CaPdAl₆ (P4/mmm, tetragonal), -2.4% equibiaxial strain in (001), other strain components zero
functional: HISS
lowest q = 0 optical phonon frequency ν_opt (minus sign if imaginary): 123.4 cm⁻¹

Ag₃TiF₇ (R3m, rhombohedral), ε_[112̄0] = -1%, uniaxial
functional: GGA-PBEsol
lowest q = 0 optical phonon frequency ν_opt (minus sign if imaginary): 44.88 cm⁻¹
mean high-frequency relative permittivity: 3.970
n∞ (orientational average): 1.992

Nb2Pt3 (Immm)
functional: r²SCAN
lowest q = 0 optical phonon frequency ν_opt (minus sign if imaginary): 83.16 cm⁻¹

hexagonal MnCoGe (P6₃/mmc, hexagonal), ε_[112̄0] = -1.5%, uniaxial
functional: r²SCAN
lowest q = 0 optical phonon frequency ν_opt (minus sign if imaginary): -74.63 cm⁻¹

Pt4GeSi (P4/mmm)
functional: HISS
lowest q = 0 optical phonon frequency ν_opt (minus sign if imaginary): 74.05 cm⁻¹

zincblende AlSb, ε_[110] = +1%, uniaxial
functional: r²SCAN
lowest q = 0 optical phonon frequency ν_opt (minus sign if imaginary): 312.6 cm⁻¹
orientation-averaged phonon thermal conductivity at 300 K: 62.92 W/(m K)
κl,avg (300 K, no isotope scattering): 66.79 W/(m K)
experimental value: unstrained AlSb (F-43m): thermal conductivity 57 W/(m K) (300 K, handbook value)

ordered Ba₀.₂₅Ca₀.₇₅ZnGe (C2/m, monoclinic), ε_[001] = -1.6%, uniaxial
functional: GGA-PBEsol
lowest q = 0 optical phonon frequency ν_opt (minus sign if imaginary): 52.46 cm⁻¹

ordered Mg₀.₂₅Cd₀.₅Hg₀.₂₅Te (Amm2, orthorhombic)
functional: GGA-PBEsol
lowest q = 0 optical phonon frequency ν_opt (minus sign if imaginary): 22.35 cm⁻¹
orientation-averaged phonon thermal conductivity at 300 K: 2.065 W/(m K)
κl,avg (300 K, no isotope scattering): 2.081 W/(m K)

HfPbSe₃Te (P3m1, trigonal), ε_biax = +0.8% in the (0001) plane
functional: r2SCAN+D3(BJ)
lowest q = 0 optical phonon frequency ν_opt (minus sign if imaginary): 17.54 cm⁻¹

In₂Te (C2/m, monoclinic), ε_biax = -3% in the (001) plane
functional: GGA-PBEsol
lowest q = 0 optical phonon frequency ν_opt (minus sign if imaginary): 15.66 cm⁻¹

HfTiGe2O8 (Pmmm)
functional: GGA-PBEsol
lowest q = 0 optical phonon frequency ν_opt (minus sign if imaginary): -81.89 cm⁻¹

CoAsS (Pmn2₁, orthorhombic), applied [010]–[001] shear of +1.2%
functional: CHGNet 0.3.0 (machine-learned potential)
lowest q = 0 optical phonon frequency ν_opt (minus sign if imaginary): 96.99 cm⁻¹

MgGa₂Se₂Te₂ (C2, monoclinic), ε_biax = +2% in the (100) plane
functional: GGA-PBEsol
lowest q = 0 optical phonon frequency ν_opt (minus sign if imaginary): 58.51 cm⁻¹
mean high-frequency relative permittivity: 8.057
n∞ (orientational average): 2.838

Cd5HgTe6 (P3m1)
functional: GGA-PBEsol
lowest q = 0 optical phonon frequency ν_opt (minus sign if imaginary): 16.64 cm⁻¹
orientation-averaged phonon thermal conductivity at 300 K: 2.422 W/(m K)
κ_lat ⊥ c at 300 K: 2.553 W/(m K)
κl,avg (300 K, no isotope scattering): 2.450 W/(m K)

TiIrPtAu (Pmmm, orthorhombic)
functional: r²SCAN
lowest q = 0 optical phonon frequency ν_opt (minus sign if imaginary): 78.38 cm⁻¹

Sn2CuIn (P4/mmm)
functional: GGA-PBEsol
lowest q = 0 optical phonon frequency ν_opt (minus sign if imaginary): -50.13 cm⁻¹